First-principles data

PET-OMat-S (machine-learned potential) predicts that PtNiSi2 (space group Pm) has an atomic volume of 13.3 Å³ per atom. r2SCAN predicts that TiSi (titanium monosilicide) (space group Cmmm) (+4.5% equibiaxial strain in (001)) (remark: without LO-TO splitting) has an ω_max(Γ) of 351 cm⁻¹. SevenNet-0 (machine-learned potential) predicts that Mo5RuAl2 (space group P-4m2) ((110) biaxial strain, ε∥ = +1.6%, ε⊥ = 0) has an elastic strain energy of 12.13 meV/atom and an avg. in-plane stress (+ = tension) of 7.604 GPa. PET-MAD-S 1.6 (machine-learned potential) gives PbGeBi2 (space group R3m) (remark: doubtful: it relaxed to a cell whose proportions differ from the given one's by over 8%) an arithmetic mean of the Voigt and Reuss shear moduli of 2.21 GPa, a Young's modulus (Voigt–Reuss–Hill average) of 6.47 GPa, a single-crystal elastic constant C11 of 32.92 GPa, a single-crystal elastic constant C12 of 30.14 GPa, a single-crystal elastic constant C13 of 30.12 GPa and a single-crystal elastic constant C33 of 38.46 GPa. optB86b-vdW gives GeSi5C6 (space group P3m1) (keeping the SnSi5C6 lattice) a conduction-band effective mass of 0.45 m0. SevenNet-l3i5 (machine-learned potential) predicts that LiAgCl2 (space group R-3m) (uniaxial [1-100] strain of +1.6%, laterally clamped) has an elastic strain energy of 0.731 meV/atom and a uniaxial stress (+ tensile, − compressive) of 0.725 GPa. PBE gives TaWNb (space group P3m1) a DOS near EF (about ±0.2 eV) of 0.979 states/eV per atom and an average band velocity magnitude at EF of 4.975 10⁵ m/s. PBE+D3(BJ) predicts that Zn2SO4 (space group P2/c) (+1.5% equibiaxial strain in (001)) has a calculated lowest direct bandgap of 3.050 eV. LDA gives ordered Mo0.5W0.5O3 (space group P4/mmm) (+1.5% equibiaxial strain in (001)) an elastic strain energy of 12.77 meV/atom and an avg. in-plane stress (+ = tension) of 9.731 GPa. HSE06 predicts that HfTiO4 (space group I-4m2) (+3% uniaxial strain along [001], other dimensions held) has a calculated band gap of 3.77 eV. When HfTiO4 (orthorhombic, Pbcn) is measured, the optical gap is 3.42 eV (film, as deposited, indirect allowed transition, XPS Hf:Ti 0.48:0.52, optical absorption). PET-OMat-S+D3(BJ) (machine-learned potential) gives Rb2SnO2 (space group P212121) (-0.5% equibiaxial strain in (001)) a lowest zone-center optical phonon frequency (negative if imaginary) of 39.14 cm⁻¹. PBE predicts that sphalerite-type cadmium telluride (uniaxial [111] strain of -0.5%) has an atomic volume of 36.2 Å³ per atom. As measured, unstrained CdTe (F-43m) has a volume of 34.01 Å³/atom (diffraction).